{"compound": "Hg2ZnTeS2 (100) surface", "space_group": "No. 44", "system": "4.3 Å film", "method": "HSE06", "calculated smallest direct gap [eV]": 2.506}
{"compound": "NaHFCl", "space_group": "R3m", "system": "(11-20) surface, 10.2 Å film", "method": "PW91", "calculated smallest direct gap [eV]": 4.778}
{"compound": "α-quartz germanium(IV) oxide", "space_group": "No. 154", "method": "HSE06@PBE", "calculated smallest direct gap [eV]": 4.935, "experimental value": "band gap = 6.6 eV (hexagonal, quartz type)"}
{"compound": "stishovite (SiO2)", "space_group": "P42/mnm", "method": "HSE06@PBE", "calculated smallest direct gap [eV]": 7.562, "experimental value": "optical gap = 8.75 eV (single crystal, 290 K, optical absorption threshold)"}